Calculations on HfS$_8$Ti$_2$Zr (space group #156) (-3% uniaxial strain along [11-20]) with r²SCAN+D3(BJ) yield a mean ε$_{trans}$ of 0.526 %.
Calculations on CdPt$_2$SrZn (space group #119) with PBEsol yield a bulk modulus B of 93 GPa.
With PBEsol, we obtain for Cs2AgBiCl6 double perovskite (space group Fm-3m) (-1.6% biaxial strain in the (001) plane) (remark: without LO-TO splitting) a highest optical phonon frequency at Γ of 285 cm-1. When unstrained Cs2AgBiCl6 (Fm-3m) is measured, the highest zone-centre phonon is 280 cm⁻¹ (single crystal, Raman spectroscopy at 532 nm).
Calculations on AlPt$_3$Ta (space group #63) (on the lattice of TaAlRu3) with r²SCAN (remark: without LO-TO splitting) yield a highest optical phonon frequency at Γ of 344 cm-1.
Calculations on AuMgSr$_2$ (space group #160) with HSE06 (remark: without LO-TO splitting) yield a highest optical phonon frequency at Γ of 244 cm-1.
Calculations on Al$_2$At$_2$SeTe (space group #2) with r²SCAN+D3(BJ) yield a largest normal-mode wavenumber at the simulation cell's Brillouin-zone center of 401.7 cm-1 and a mixing enthalpy with respect to C2/m AlSeAt and C2/m AlTeAt of 3.457 meV per atom.
Calculations on Al$_2$GaInN$_4$ (space group #111) (+2% biaxial strain in the (001) plane) with vdW-DF yield a volume per atom of 12.8 Å³/atom.
With HSE06, we obtain for Ca3CdO4 (space group Pmmm) a volume per atom of 13.6 Å³/atom.
With EAM (force field), we obtain for TaWMo4 (space group Cmmm) a volume per atom of 16.0 Å³/atom.
With r²SCAN+rVV10, we obtain for PdV (space group #10) a formation enthalpy of -0.20 eV atom⁻¹.
Calculations on BGa$_2$NSb$_2$ (space group #44) with r²SCAN yield a crystal density of 6.124 g cm⁻³, a mean nearest-neighbour distance of 2.039 Å, an a-axis length of 2.771 Å, a unit cell dimension b of 13.34 Å, a length of lattice vector c of 5.984 Å and a mean bond length between the B site and its 2 nearest neighbours of 1.552 Å.
Calculations on Ba$_2$CdH$_6$ (space group #225) with r²SCAN+D3(BJ) yield a volume per atom of 14.8 Å³/atom.